GGA-PBE run on VPb3 (space group Pm-3n) finished: net magnetic moment = 0.78 μB/atom
LDA run on corundum V2O3 (space group R-3c) (remark: doubtful) finished: density of states within about 0.2 eV of the Fermi level = 0.441 states/eV per atom, spin polarisation near the Fermi level = 1.56 %
optB88-vdW run on WMoSe2Te2 (space group P3m1), -1% biaxial strain parallel to (0001) finished: energy relative to the unstrained cell = 2.744 meV/atom, mean in-plane stress, positive in tension = -1.772 GPa
RPBE run on NbP (niobium phosphide) (space group Fm-3m) finished: density of states within about 0.2 eV of the Fermi level = 0.720 states/eV per atom
GGA-PBEsol run on CdAl2HfO6 (space group P-3m1), +3% biaxial strain in the (0001) plane finished: volume = 11.6 Å³/atom
PBE0@PBE run on Ga2AlAsSb2 (space group Imm2) finished: theoretical band gap = 1.49 eV
GGA-PBEsol run on InGaNAs (space group P3m1) finished: density of states within about 0.2 eV of the Fermi level = 0.338 states/eV per atom, mean Fermi velocity = 4.520 10⁵ m/s
MACE-MPA-0 (machine-learned potential) run on rock-salt cesium fluoride (space group Fm-3m) finished: volume = 28.3 Å³/atom; vs experiment: volume = 27.11 Å³/atom (diffraction)